Simulation summary

We ran HSE06 on a (100)-oriented surface of Hg1 Na2 Se4 Sn1 [#82] (13.5 Å thick film) and found that its calculated band gap is 2.24 eV.

We ran LDA on Cd2 Hg1 O3 [#44] and found that its calculated band gap is 0.00 eV.

When the (110) surface of Ti2TaBi [P4/mmm] (7.4 Å film) is calculated with HSE06, the calculated band gap is 0.00 eV.

We ran optB86b-vdW on Rh2 Ru1 [#164] and found that its calculated band gap is 0.00 eV.

We ran HSE06 on Ba1 Ir1 O6 Sb1 [#149] and found that its calculated band gap is 1.51 eV.

We ran r2SCAN on a (11-20)-oriented surface of B4 Fe1 Ta1 [#191] (9.3 Å thick film) and found that its calculated band gap is 0.00 eV.

We ran v2-sregTM on alpha-Sr2VO4 and found that its calculated band gap is 0.00 eV. In experiments on Sr2VO4 (I4/mmm), the band gap is 0.2 eV (film, optical conductivity).

When a (010)-oriented surface of Ag2 Al4 Cu3 Ti1 [#8] (8.3 Å thick film) is calculated with HSE06, the calculated band gap is 0.00 eV.